Calculated properties

Formula  Symmetry  Case  Method  Volume per atom [Å³ per atom]  experimental value
BaSrTi2O6  Cm  +1.6% biaxial strain in the (010) plane  MACE-MPA-0 (machine-learned potential)  13.2  -
cubic lead titanium oxide PbTiO3  Pm-3m  at 20 GPa  SCAN  11.2  PbTiO3 (P4mm) at ambient pressure: volume = 12.67 Å³/atom (158 K, diffraction)
monoclinic titanium zirconium molybdenum carbide Ti2ZrMoC4  C2/m  -1.5% biaxial strain in the (001) plane  r²SCAN  10.6  -
trigonal magnesium zinc oxide MgZn2O3  P3m1  at 2 GPa  MACE-MPA-0 (machine-learned potential)  12.2  -
orthorhombic Ti2ZrNbGe2Si6  C222  +0.8% biaxial strain in the (010) plane  r²SCAN  15.4  -
tetragonal SrZrO3  I4/mcm  -  MACE-MPA-0 (machine-learned potential)  14.4  SrZrO3 (Pnma): volume = 13.79 Å³/atom (diffraction)
trigonal SiC  P3m1  -  GFN1-xTB (tight binding)  11.3  SiC (R3m): volume = 10.33 Å³/atom (diffraction)
hexagonal MoSeTe  P63mc  -  PBE+D3(BJ)  21.8  -
La2PbGeO6  P4/mmm  -  MACE-MPA-0 (machine-learned potential)  14.9  -
tetragonal barium lead tin oxide Ba2PbSnO6  P4/mmm  -  SevenNet-l3i5 (machine-learned potential)  15.6  -
ideal beta-cristobalite GeO2  -  -  r2SCAN+D3(BJ)  21.0  GeO2 (P42/mnm): volume = 9.21 Å³/atom (diffraction)
Ba2ZrPbO6  Fm-3m  -  r²SCAN  15.3  -
hexagonal Os  P63/mmc  at 6 GPa  GGA-PBE  14.1  Os (P63/mmc) at ambient pressure: volume = 13.98 Å³/atom (diffraction)
Tl2PbSnF6  P4/mmm  -  SevenNet-0 (machine-learned potential)  21.8  -
hexagonal TaNb2CN2  P-6m2  -  PET-OMAD-S (machine-learned potential)  10.9  -
tetragonal Ba3In2O5F2  I4/mmm  -  PET-OMAD-S (machine-learned potential)  16.6  -
hexagonal ordered BiGa0.5In0.5S3  P-6m2  -1.5% uniaxial strain along [0001]  GGA-PBEsol  24.2  -
orthorhombic tungsten chromium boride WCr2B3  Amm2  +1% biaxial strain in the (001) plane  PET-OMat-S (machine-learned potential)  9.3  -
hexagonal platinum germanide Pt2Ge  P63/mmc  -  MACE-MPA-0 (machine-learned potential)  15.7  -
hexagonal LaAuSn intermetallic  P63mc  -  MACE-MPA-0 (machine-learned potential)  26.4  -
trigonal zirconium titanium tungsten nitride ZrTi2W3N6  P3m1  -  GGA-PBEsol  10.1  -
hexagonal lanthanum ruthenium arsenide LaRu3As2  P6/mmm  -1.6% biaxial strain in the (0001) plane  MACE-MPA-0 (machine-learned potential)  17.4  -
orthorhombic ordered Ga0.25Al0.75Sb  Pmm2  -  LDA  27.2  -
TiSi3O8  R3m  R3m order with 50% unlike pairs  rigid-ion Morse (force field)  18.5  -